DFT results

compound & space group & case & functional & remark & top zone-centre optical mode [1/cm] & measured \\
\hline
Zr3MoAu2 & P4/mmm & - & PET-OMat-S (machine-learned potential) & without LO-TO splitting & 207 & - \\
Cs$_3$SeO$_4$H & No. 215 & in the Cs$_3$SO$_4$H lattice & r2SCAN meta-GGA & without LO-TO splitting & 856 & - \\
Fe$_2$AlSi & No. 123 & -2.4% biaxial strain parallel to (100) & HSE06 hybrid DFT & without LO-TO splitting & 449 & - \\
CaMgSi$_2$N$_4$ & No. 82 & - & DFT (PBEsol) & without LO-TO splitting & 881 & - \\
SrCaMgPAs & No. 36 & at 1 gigapascals & r2SCAN meta-GGA & without LO-TO splitting & 347 & - \\
strontium peroxide & No. 15 & - & DFT (PBEsol) & without LO-TO splitting & 889 & SrO2 (I4/mmm): highest zone-centre phonon 865 cm⁻¹ (powder, Raman) \\
Mg$_7$Sn & No. 225 & - & DFT (PBEsol) & without LO-TO splitting & 250 & - \\
D03-ordered triiron aluminide & - & - & DFT-LDA & doubtful: the run may have ended in a false, metastable or unconverged electronic or spin state; without LO-TO splitting & 392 & - \\
W$_2$HfSi$_2$C$_5$ & No. 156 & - & DFT (PBEsol) & without LO-TO splitting & 827 & - \\
Cu$_2$InGaSe$_4$ & No. 82 & - & r2SCAN meta-GGA & without LO-TO splitting & 232 & - \\
Zr$_2$NbAuN & No. 123 & - & DFT (PBEsol) & without LO-TO splitting & 678 & - \\
CsCu$_3$Se$_2$ & No. 164 & - & PET-MAD-S 1.6+D3(BJ) (machine-learned potential) & without LO-TO splitting & 334 & - \\
Ba$_2$ZrMnO$_6$ & No. 225 & - & DFT (PBEsol) & not the ground state; without LO-TO splitting & 749 & - \\
Mg$_3$AlGaS$_6$ & No. 160 & - & r2SCAN meta-GGA & without LO-TO splitting & 438 & - \\
Ga$_2$SiTe & No. 122 & - & r2SCAN meta-GGA & without LO-TO splitting & 407 & - \\
Mo3Ir & Pm-3n & at 5 GPa & BEEF-vdW & without LO-TO splitting & 276 & - \\